According to DFT-PBE, rhombohedral K2SBr3I3 (space group R3m, rhombohedral) has a theoretical band gap of 0.6 eV.

According to DFT-PBEsol, Sn5SSe4 (space group R-3m) (+1% biaxial strain in the (0001) plane) has an out-of-plane strain ε⊥ for the (0001) orientation of -1.074 %.

At the DFT-PBEsol level, orthorhombic YAlSe3 (space group Imma, orthorhombic) shows a cell volume per atom of 23 A^3/atom.

At the DFT-PBEsol level, monoclinic Sn2Ge5Si (space group C2, monoclinic) shows a cell volume per atom of 25 A^3/atom.

At the DFT-PBE level, tetragonal Na4MgTe2Cl2 (space group I4/mmm, tetragonal) shows a cell volume per atom of 26 A^3/atom.

At the DFT (LDA) level, monoclinic MnHg2Te3 (space group Cm, monoclinic) (+4.5% shear strain between [010] and [001]) shows a net magnetization of 0.0 μB/atom.

According to PET-MAD-S 1.6 (machine-learned potential), orthorhombic TiVSi4 (space group F222, orthorhombic) has a cell volume per atom of 13 A^3/atom.

At the DFT-PBEsol level, monoclinic FeNbO4 (space group P2/c, monoclinic) (remark: not the ground state) shows an enthalpy of formation of -2.1 eV per atom.

According to DFT (r2SCAN), trigonal Li13Sn5 (space group P-3m1, trigonal) (-0.8% uniaxial strain along [1-100]) has a cell length a of 4.661 angstrom, a c-axis lattice parameter of 17.03 angstrom, a crystal density of 3.525 g/cm³, a mean nearest-neighbour (NN) spacing of 2.796 angstrom, a minimum distance from Li to its nearest neighbors of 2.763 angstrom and a largest Li–ligand distance in the first coordination shell of 3.396 angstrom. When unstrained Li13Sn5 (P-3m1) is measured, the density is 3.46 g/cm³. When unstrained Li13Sn5 (trigonal, P-3m1) is measured, a = 4.7, c = 17.12 Å.

At the SevenNet-0 (machine-learned potential) level, rhombohedral Li2TaNbO6 (space group R-3, rhombohedral) shows a polycrystalline shear modulus in the Voigt-Reuss-Hill approximation of 81.18 GPa, a polycrystalline Young's modulus (Hill) of 200.5 GPa, a single-crystal elastic constant C11 of 227.1 GPa, a single-crystal elastic constant C12 of 47.60 GPa, a single-crystal elastic constant C13 of 89.35 GPa and a single-crystal elastic constant C33 of 235.0 GPa.

At the DFT (r2SCAN) level, monoclinic SnWO5 (space group Pm, monoclinic) (+2.25% biaxial strain in the (010) plane, other dimensions held) (remark: doubtful) shows an average electron effective mass of 1.04 m0.

At the PET-OMat-S (machine-learned potential) level, Nb3CS2 (space group P-3m1) (at 12 GPa) shows a cell volume per atom of 14 A^3/atom.

According to rev-vdW-DF2, monoclinic W4Se5Te3 (space group Cm, monoclinic) (+0.8% biaxial strain in the (100) plane) has a theoretical smallest valence-to-conduction band gap at the same k-point of 1.031 eV.

According to PBE+D3, rhombohedral Sb (space group R-3m, rhombohedral) (+2% biaxial strain in the (0001) plane) has a cell volume per atom of 32 A^3/atom. Experimentally, unstrained Sb (R-3m) has a volume of 30.20 Å³/atom (diffraction).

According to DFT (LDA), CuPt-ordered In2PAs (space group R3m) has a minimum optical phonon frequency ω_min at the Γ point (imaginary modes negative) of 46.72 cm-1.

At the DFT-PBE level, hexagonal Sr2Pd5Cd5 (space group P-6m2, hexagonal) (+1.2% biaxial strain in the (0001) plane) shows a cell volume per atom of 22 A^3/atom.

At the GW (G0W0@PBE) level, rhombohedral ScInN2 (space group R-3m, rhombohedral) (-3.6% biaxial strain in the (0001) plane) shows a theoretical smallest valence-to-conduction band gap at the same k-point of 3.559 eV.

According to DFT (r2SCAN), ZnSiCl6 (space group P-3) has a crystal density of 2.764 g/cm³, a mean nearest-neighbour (NN) spacing of 2.247 angstrom, a cell length a of 6.088 angstrom and a c-axis lattice parameter of 17.19 angstrom.

At the PET-OMat-S (machine-learned potential) level, cubic Ca3AsSb (space group Pm-3m, cubic) (+2.4% uniaxial strain along [110]) shows a strain energy of 2.700 meV/atom and a uniaxial stress σ (positive in tension) of 1.123 GPa.

According to DFT (LDA), Ga5AlP6 (space group P3m1) (+0.5% uniaxial strain along [1-100]) has a theoretical smallest valence-to-conduction band gap at the same k-point of 1.195 eV.

At the PET-OMat-S (machine-learned potential) level, rhombohedral CdSnAs2 (space group R-3m, rhombohedral) shows a cell volume per atom of 23 A^3/atom.

According to HSEsol, Cu2H2OS (space group Pm) (-0.8% biaxial strain in the (001) plane) has a theoretical band gap of 1.3 eV.

At the DFT-PBEsol level, ferroelectric LiTaO3 (-1.5% biaxial strain in the (0001) plane) shows a cell volume per atom of 10 A^3/atom. In experiments on unstrained LiTaO3 (R3c), the volume is 10.57 Å³/atom (293 K, diffraction).

According to DFT-PBE, rutile TaO2 (space group P42/mnm, tetragonal) has a N(E) within ~0.2 eV of EF of 0.401 states/eV per atom.

At the r²SCAN+rVV10 level, a 2D slab of NbWS2Se2 (+0.75% biaxial strain in its plane) shows a vacuum work function of 5.8 eV.

At the PET-OMat-S (machine-learned potential) level, orthorhombic SnO2 (space group Pbcn, orthorhombic) (on the lattice of PbO2) shows a bulk elastic modulus of 65 GPa. As measured, unstrained SnO2 (Pbcn) has a bulk modulus of 208 GPa (powder, X-ray diffraction in a diamond anvil cell).

According to PET-OMat-S+D3(BJ) (machine-learned potential), orthorhombic Mg2Zn2S3Se (space group Amm2, orthorhombic) (-1% biaxial strain in the (100) plane) has a strain energy of 1.519 meV/atom and a half-trace of the in-plane stress tensor (compression negative) of -1.135 GPa.

At the GFN1-xTB (tight binding) level, SiGe (space group R3m) (-3% biaxial strain in the (11-20) plane) shows a strain energy of 19.62 meV/atom and a half-trace of the in-plane stress tensor (compression negative) of -4.431 GPa.

According to DFT-PBE, PdTe2 (space group Pbca) (at 1 GPa) (remark: doubtful) has an enthalpy relative to the pyrite phase of -3.700 meV/atom.

According to DFT-PBE, tetragonal TiNi2AuZn2 (space group P4mm, tetragonal) (-0.8% biaxial strain in the (100) plane) has a theoretical band gap of 0.0 eV.

At the PBE+D3(BJ) level, orthorhombic Ta3WS8 (space group Imm2, orthorhombic) (+2.4% biaxial strain in the (010) plane) shows a cell volume per atom of 19 A^3/atom.

At the LAK level, trigonal GeTiO4 (space group P321, trigonal) shows a theoretical band gap of 4.5 eV.